Simulation summary

DFT (LDA) run on Ge5Si (space group P-3m1, No. 164), -3% biaxial strain in the (0001) plane (remark: without LO-TO splitting) finished: ω_max(Γ) = 413 cm^-1
DFT-PBEsol run on InScN2 (space group P4/mmm, No. 123) (remark: without LO-TO splitting) finished: ω_max(Γ) = 507 cm^-1
SevenNet-l3i5 (machine-learned potential) run on GeAsSe, sheet (remark: without LO-TO splitting) finished: ω_max(Γ) = 274 cm^-1
PET-OMat-S+D3(BJ) (machine-learned potential) run on In3P2As (space group P3m1, No. 156), -0.75% biaxial strain in the (0001) plane (remark: without LO-TO splitting) finished: ω_max(Γ) = 324 cm^-1
MACE-MPA-0 (machine-learned potential) run on silicon nitride (space group I-43d, No. 220), on the lattice of Ge3N4 (remark: without LO-TO splitting) finished: ω_max(Γ) = 687 cm^-1; vs lab value: unstrained Si3N4 (beta, P63/m): highest zone-centre phonon 1045 cm⁻¹ (ceramic, 300 K, micro-Raman)
PET-OMat-S (machine-learned potential) run on CrMn2Cs3F12 (space group Amm2, No. 38) (remark: without LO-TO splitting) finished: ω_max(Γ) = 584 cm^-1
GFN1-xTB (tight binding) run on wurtzite SiGe (remark: without LO-TO splitting) finished: ω_max(Γ) = 333 cm^-1; vs lab value: Si0.5Ge0.5 (diamond-type random alloy, Fd-3m): highest zone-centre phonon 490 cm⁻¹ (film, 300 K, Raman scattering)
DFT (r2SCAN) run on NbWAl6 (space group P4/mmm), at 12 GPa (remark: without LO-TO splitting) finished: ω_max(Γ) = 424 cm^-1
PET-OMat-S (machine-learned potential) run on ZrSi4C5 (space group R3m, No. 160) (remark: without LO-TO splitting) finished: ω_max(Γ) = 866 cm^-1
DFT-PBE run on zinc-blende aluminum phosphide (remark: without LO-TO splitting) finished: ω_max(Γ) = 427 cm^-1; vs lab value: zone-centre TO phonon 54.5 meV (zincblende)
MEAM (force field) run on α-Ti (space group P63/mmc), +1.5% biaxial strain in the (0001) plane (remark: without LO-TO splitting) finished: ω_max(Γ) = 255 cm^-1
PBE+D3(BJ) run on Al4AsP3 (space group P-43m, No. 215) (remark: without LO-TO splitting) finished: ω_max(Γ) = 433 cm^-1